DFT results

compound	space group	case	functional	result	observed
CuAlTe2	I-42d	-	strained cells' levels (r2SCAN, without spin-orbit coupling)	holes' deformation potential 1.2 eV	-
CdGaPS	R3m	-	r2SCAN+rVV10 with independent particles and HSE06's gap, at 589 nm	birefringence at 589 nm, if that lies below the direct gap 0.066; refractive index at 589 nm, if that lies below the direct gap 2.93	-
Cs3Ta(O2)4	I-42m	-	DFT-HSE06	volume 19.7 Å³ per atom	-
V2GaC	P63/mmc	-	r2SCAN, quasi-harmonic to first order	mean linear thermal expansion at 300 K by r2SCAN 7.5 10⁻⁶/K; mean linear thermal expansion from 300 to 1000 K by r2SCAN 8.66 10⁻⁶/K; mean Grüneisen parameter at 300 K by r2SCAN 1.47; thermal pressure coefficient at 300 K by r2SCAN 4.11 MPa/K	-
cubic SrTiO3	-	-	DFT-r2SCAN	net moment 0.00 μB per atom	-
Cu2FeGeS4	I-42m	-	DFT-r2SCAN	volume 18.4 Å³ per atom	volume = 18.63 Å³/atom (diffraction)
La6FeSn2	P-62m	-	DFT-r2SCAN	net moment 0.00 μB per atom	-
Cr3B4	Immm	spin polarisation off	DFT-r2SCAN	volume 7.8 Å³ per atom	Cr3B4 (Immm): volume = 8.20 Å³/atom (diffraction)